According to DFT-PBEsol, TaV (Pm-3m) has a volume of 15 Å³/atom. At the DFT-PBE level, HfSiC2 (R3m) shows a volume of 13 Å³/atom. At the PET-OMAD-S (machine-learned potential) level, Cu3Au-type Sc3In shows a volume of 22 Å³/atom. Measurements on Sc3In (P63/mmc) find a volume of 23.13 Å³/atom (diffraction). At the RPBE level, TaVN (P4/nmm) shows a volume of 12 Å³/atom. At the DFT-r2SCAN level, PbH2 (P4_2/mnm) shows a volume of 16 Å³/atom. At the PET-OMAD-S (machine-learned potential) level, MgO (Fm-3m) shows a volume of 9 Å³/atom. Experiment gives it a volume of 9.34 Å³/atom (300 K, diffraction). At the DFT-PBEsol level, RuAl2 (I4/mmm) shows a volume of 14 Å³/atom. At the PW91 level, hcp Y (P63/mmc) (at 3 GPa) shows a volume of 30 Å³/atom. In experiments on Y (P63/mmc) at ambient pressure, the volume is 33.18 Å³/atom (diffraction). According to PET-OMat-S (machine-learned potential), Mo3Ag (Pm-3m) has a volume of 16 Å³/atom. At the DFT-PBE level, L12 InPt3 shows a volume of 17 Å³/atom. Experiment gives InPt3 (Pm-3m) a volume of 15.86 Å³/atom (diffraction). At the PET-OMAD-S (machine-learned potential) level, BaCu2Se2 (I4/mmm) shows a volume of 21 Å³/atom. In experiments on it, the volume is 21.52 Å³/atom (diffraction). At the DFT (LDA) level, 2H graphite (C) (+0.5% isotropic strain within the (0001) plane) shows a volume of 8 Å³/atom. Experiment gives unstrained C (P63/mmc) a volume of 8.82 Å³/atom (diffraction). According to DFT-PBEsol, wurtzite ZnO (P6_3mc) has a volume of 12 Å³/atom. Experiment gives it a volume of 11.90 Å³/atom (298 K, diffraction). At the DFT-r2SCAN level, MgZnO2 (P4/mmm) (+0.8% isotropic strain within the (110) plane) shows a volume of 10 Å³/atom. According to DFT-r2SCAN, NaIn (Fd-3m) has a volume of 25 Å³/atom. When NaIn (Fd-3m) is measured, the volume is 24.63 Å³/atom (diffraction). According to BLYP, beta-BaZn2P2 has a volume of 23 Å³/atom. Experimentally, it has a volume of 21.37 Å³/atom (diffraction). At the vdW-DF-C09 level, EuGe2-type CaSi2 (P-3m1) shows a volume of 21 Å³/atom. Experiment gives it a volume of 22.25 Å³/atom (diffraction). At the DFT-PBEsol level, AlB2P2As (I-4m2) shows a volume of 15 Å³/atom. According to DFT-PBEsol, OsAl2 (I4/mmm) (-1% isotropic strain within the (110) plane) has a volume of 14 Å³/atom. According to DFT-PBEsol, VP (P63/mmc) has a volume of 13 Å³/atom. At the PET-OMat-S (machine-learned potential) level, Ta2NbCN2 (P3m1) shows a volume of 11 Å³/atom. According to DFT-r2SCAN, AlBNAs (R3m) (+1.6% isotropic strain within the (10-10) plane) has a volume of 13 Å³/atom. At the DFT-PBE level, Na8S3O (Pm-3m) shows a volume of 21 Å³/atom. At the DFT-r2SCAN level, IrRhAg2 (P3m1) shows a volume of 15 Å³/atom.